First-principles data

Calculations on HgI (I4/mmm, tetragonal) (under biaxial strain of -2% in the (001) plane) with mBJ yield a calculated Eg of 2.05 eV. Measurements on HgI (I4/mmm) find a band gap of 2.37 eV (at 300 K, by optical absorption, on a single crystal).

Calculations on C₁₂H₁₂N₂Te₂ (P-1, triclinic) (under 2 GPa pressure) with HISS yield a calculated Eg of 2.15 eV.

Calculations on Sn2MgO3 (Pmn21) (-1% biaxial strain in the (001) plane) with r²SCAN yield a calculated Eg of 1.56 eV.

Calculations on Sc₅Ir₆Al (Immm, orthorhombic) with r2SCAN+SOC yield a calculated Eg of 0.00 eV.

Calculations on ZrB₂C (R-3m, rhombohedral) with DFT-LDA yield a calculated Eg of 0.00 eV.

Calculations on Rn (Im-3m, cubic) with HSE06+D3 yield a calculated Eg of 6.06 eV.

With GGA-PBEsol, we obtain for Ge₆SSe₃Te₂ (P3m1, trigonal) a calculated Eg of 0.31 eV.

With HISS, we obtain for W2Mo2NbCrC6 (Cm) (-1.2% biaxial strain in the (001) plane) a calculated Eg of 0.00 eV.